{"compound": "HfZrSi4N8", "space_group": "Pm", "method": "DFT (PBEsol)", "mean atomic volume [Å³/atom]": 12.2}
{"compound": "CdPb3SeTe3", "space_group": "Pmmm, orthorhombic", "method": "DFT (r2SCAN)", "ΔHf [eV/atom]": -0.51}
{"compound": "wurtzite InSb", "space_group": "P63mc", "system": "+0.75% uniaxial strain along [1-100]", "method": "DFT (r2SCAN)", "c [Å]": 7.605, "crystallographic density Dx [g/cc]": 5.552, "mean distance to the closest neighbouring atom [Å]": 2.840, "smallest first-neighbour distance of indium [Å]": 2.840, "longest In bond length in the first coordination shell [Å]": 2.848, "mean strain normal to the load axis [%]": -0.174, "expt.": "InSb (P63mc): a = 4.571, c = 7.522 Å (nanostructure, X-ray diffraction); unstrained InSb (cubic, F-43m): density 5.775 g/cm³ (300 K)"}
{"compound": "NiAs-type CrSb", "system": "at 5 GPa", "method": "DFT (PBEsol)", "(V − V0)/V0 [%]": -4.616}
{"compound": "zinc-blende Sn0.5Ge0.5", "method": "vdW-DF-cx", "remark": "doubtful", "average DOS within approximately ±0.2 eV of the Fermi level [states/eV per atom]": 0.042}
{"compound": "Sn2CuCoTi2", "space_group": "P3m1, trigonal", "method": "DFT (PBEsol)", "remark": "doubtful", "average DOS within approximately ±0.2 eV of the Fermi level [states/eV per atom]": 0.224}
{"compound": "GeTaCSn", "space_group": "P3m1, trigonal", "system": "at 12 GPa", "method": "DFT (PBEsol)", "calculated bandgap energy [eV]": 0.00}
{"compound": "WMoSeTe2S", "space_group": "P3m1", "system": "+1% biaxial strain in the (0001) plane", "method": "DFT (PBEsol)", "calculated bandgap energy [eV]": 0.35}
{"compound": "AlGaO3", "space_group": "R32, rhombohedral", "method": "MACE-MPA-0 (machine-learned potential)", "bulk modulus K [GPa]": 223}
{"compound": "Ga3InAl2As6", "space_group": "P31m, trigonal", "system": "+1.6% biaxial strain in the (0001) plane", "method": "DFT (PBEsol)", "remark": "doubtful: the gap is so narrow that the bands may be inverted", "average electron effective mass [m_e]": 0.03}
{"compound": "HfV2Si", "space_group": "Fm-3m, cubic", "method": "PET-OMat-S (machine-learned potential)", "lowest optical-branch frequency at the BZ center (negative for an imaginary mode) [cm-1]": 104.9}
{"compound": "ZrCe2O6", "space_group": "P-3m1, trigonal", "method": "LDA (VWN)", "remark": "doubtful: it includes the strain energy of another functional's geometry", "energy relative to the Immm phase [meV per atom]": -5.85}
{"compound": "ordered Zr0.5Ti0.5Si", "space_group": "Pmmn, orthorhombic", "system": "on the lattice of ZrTiGe2", "method": "DFT (PBE)", "average DOS within approximately ±0.2 eV of the Fermi level [states/eV per atom]": 0.478}
{"compound": "Al2BiLaO6", "space_group": "P4/nbm, tetragonal", "method": "LAK", "remark": "doubtful: it includes the strain energy of another functional's geometry", "ΔHf [eV/atom]": -2.96}
{"compound": "hexagonal LiI", "method": "HSE06@PBE", "calculated bandgap energy [eV]": 5.25, "expt.": "LiI (P63mc): optical gap 6.12 eV (film, exciton spectrum)"}
{"compound": "Mn3AuZn4", "space_group": "Cmmm", "method": "SevenNet-l3i5 (machine-learned potential)", "remark": "without LO-TO splitting", "highest optical phonon frequency at Γ [cm-1]": 236}
{"compound": "RuGa3", "space_group": "P42/mnm", "method": "GLLB-SC", "average electron effective mass [m_e]": 0.77}
{"compound": "Zn2ScAl3O8", "space_group": "R-3m", "method": "WC", "mean atomic volume [Å³/atom]": 10.1}
{"compound": "Ag4FCl3", "space_group": "P4/mmm", "system": "-0.5% biaxial strain in the (110) plane", "method": "DFT (PBE)", "calculated bandgap energy [eV]": 0.66}
{"compound": "Fe2InAgTe4", "space_group": "I-42m, tetragonal", "system": "+0.75% biaxial strain in the (001) plane", "method": "DFT (PBEsol)", "average DOS within approximately ±0.2 eV of the Fermi level [states/eV per atom]": 0.886, "highest spin magnetic moment among all atomic sites [μB]": 2.812, "strain energy Es [meV per atom]": 0.394, "⟨σ∥⟩ (tension positive) [GPa]": 0.324}
{"compound": "Co2Fe", "space_group": "P-3m1, trigonal", "method": "PET-OMat-S (machine-learned potential)", "mean atomic volume [Å³/atom]": 11.2}
{"compound": "NiPtSi2", "space_group": "Pm, monoclinic", "system": "+3% shear strain between [100] and [010]", "method": "DFT (r2SCAN)", "average DOS within approximately ±0.4 eV of the Fermi level [states/eV per atom]": 0.278, "strain energy Es [meV per atom]": 3.559, "shear component of the stress tensor [GPa]": 2.771}
{"compound": "SnO", "system": "2D sheet, +2.25% uniaxial strain in its plane, at right angles to a shortest lattice vector, other dimensions held", "method": "DFT (PBE)", "electron affinity [eV]": 2.42}
{"compound": "BiHfSrKO6", "space_group": "F-43m, cubic", "system": "+0.75% biaxial strain in the (001) plane", "method": "PET-OMAD-S (machine-learned potential)", "mean atomic volume [Å³/atom]": 14.2}
{"compound": "MoTaSe4", "space_group": "P-6m2, hexagonal", "method": "vdW-DF-cx", "average DOS within approximately ±0.2 eV of the Fermi level [states/eV per atom]": 0.427}
{"compound": "Mn2LaBaSb4", "space_group": "I4mm, tetragonal", "method": "SevenNet-0 (machine-learned potential)", "mean atomic volume [Å³/atom]": 28.8}
{"compound": "InB2Sb2As", "space_group": "P3m1, trigonal", "system": "at 6 GPa", "method": "PBEsol+SOC", "average DOS within approximately ±0.2 eV of the Fermi level [states/eV per atom]": 0.112}
{"compound": "ordered Ga0.5Al0.5N", "space_group": "P3m1, trigonal", "method": "DFT (PBE)", "lowest optical-branch frequency at the BZ center (negative for an imaginary mode) [cm-1]": 182.7, "mean clamped-ion dielectric constant": 5.159, "n_avg (long-wavelength limit, mean over directions)": 2.271, "ne − no": 0.037, "expt.": "Ga0.5Al0.5N (alloy, P63mc): electronic permittivity 4.4 (film, in the basal plane, infrared ellipsometry)"}
{"compound": "ordered Si0.5Sn0.5", "space_group": "C2/c, monoclinic", "system": "-0.5% biaxial strain in the (001) plane", "method": "DFT (r2SCAN)", "strain energy Es [meV per atom]": 0.479, "⟨σ∥⟩ (tension positive) [GPa]": -0.571}
{"compound": "ordered Cd0.75Hg0.25Te", "space_group": "P3m1, trigonal", "method": "Stillinger-Weber (force field)", "lowest optical-branch frequency at the BZ center (negative for an imaginary mode) [cm-1]": 31.56}
{"compound": "MoZrP2", "space_group": "Imm2, orthorhombic", "system": "+1% uniaxial strain along [001]", "method": "PET-OMAD-S (machine-learned potential)", "strain energy Es [meV per atom]": 0.875, "σ_uniaxial (tensile > 0) [GPa]": 1.732}
{"compound": "Cd2Rh", "space_group": "P4/mmm, tetragonal", "system": "-0.8% biaxial strain in the (001) plane", "method": "MACE-MPA-0 (machine-learned potential)", "mean atomic volume [Å³/atom]": 21.7}